compound, space group, case, experimental value, theory, remark, total magnetic moment per atom [μB/atom]
L10 NiFe, P4/mmm, pressure: 20 GPa, "Fe0.5Ni0.5 (alloy, Fm-3m) at ambient pressure: saturation moment per atom 1.65 μB (magnetisation)", GGA-PBE, -, 1.5
wüstite (FeO), -, initial space group I4/mmm, -, GGA-PBE, -, 2.0
Fe5Co2Pt2Mn, P4/mmm, -, -, GGA-PBEsol, -, 1.7
SrFe2P4O14, P-1, (001) in-plane biaxial strain of +1.5%, -, rSCAN, not the ground state, 0.5